Computed values

At the r2SCAN+U level, NiCoFe4O8 (R3m) shows a largest site-resolved magnetic moment of 3.95 μ_B, a spontaneous magnetization of 0.71 T and an energy of the lowest non-ferromagnetic order relative to the ferromagnetic state of -152 meV per magnetic atom. Experiment gives Co0.5Ni0.5Fe2O4 (cubic spinel, Fd-3m) a saturation moment per atom of 0.3471 μB (nanostructure, 10 K, vibrating sample magnetometry). According to DFT (r2SCAN), NaScSn (Pnma) has a calculated band gap of 0.69 eV. At the DFT (r2SCAN) level, CoCr5S8 (I-4m2) shows an energy of the FM state above the lowest magnetic order (collinear or noncollinear) of 47 meV per magnetic atom. At the DFT (r2SCAN) level, Ba2ZnOsO6 (Fm-3m) shows a ΔE_f of -2.15 eV atom⁻¹. According to r2SCAN+rVV10, orthorhombic PbBr2 has a mass per unit volume of 6.73 g cm⁻³, a decomposition energy (negative if stable) of -393 meV per atom and a cohesive energy of 3.08 eV atom⁻¹. When PbBr2 (Pnma) is measured, the density is 6.69 g/cm³ (orthorhombic, 298 K) and the cohesive energy is 2.4 eV per atom. According to r2SCAN+U, KCrCl3 (P212121) has a largest site-resolved magnetic moment of 3.45 μ_B, a spontaneous magnetization of 0.38 T and an energy of the lowest non-ferromagnetic order relative to the ferromagnetic state of 1 meV per magnetic atom. At the DFT-PBE level, Cr2WO6 (P-31c) shows a mass per unit volume of 6.85 g cm⁻³, a decomposition energy (negative if stable) of 72 meV per atom and a cohesive energy of 5.92 eV atom⁻¹. In experiments on Cr2WO6 (P42/mnm), the density is 6680 kg/m³. According to DFT (LDA), Bi2I3Cl3 (C2/c) has a mass per unit volume of 5.29 g cm⁻³. At the DFT (r2SCAN) level, Be2SiO4 (I-4) shows a mass per unit volume of 3.07 g cm⁻³ and a cohesive energy of 6.28 eV atom⁻¹. In experiments on Be2SiO4 (R-3), the density is 2.96 g/cm³. At the DFT-PBE level, KCrF4 (Cmc21) shows a ΔE_f of -2.76 eV atom⁻¹. At the r2SCAN+rVV10 level, CsHgAsS4 (I-4) shows a cell volume per atom of 29.2 Å3/atom. According to r2SCAN+U with independent particles and HSE06's gap, where absorption reaches 1 per μm, Pb2ZrVO6 (I4mm) (gap: HSE06, wavelength: 589, thickness: 500) (remark: by direct transitions alone, 0.16 eV above the indirect gap) has a photon energy at which the absorption coefficient reaches 1 μm⁻¹ of 3.32 eV.